PBE gives Na2CrO4 (sodium chromate) in Fd-3m (compare: structure) a volume per atom (PBE) of 12.95 A^3/atom and a ΔE_f (PBE) of -1.918 eV/atom. Experiment gives Na2CrO4 (Cmcm) a volume of 13.84 Å³/atom (diffraction). Experiment gives Na2CrO4 (orthorhombic, Cmcm) a formation enthalpy of -1342 kJ/mol, or -1.987 eV/atom (298 K).
r2SCAN predicts that TbPd6Au in Fm-3m (remark: 4f moments left out) has a net spin moment of 0.00 Bohr magnetons per atom.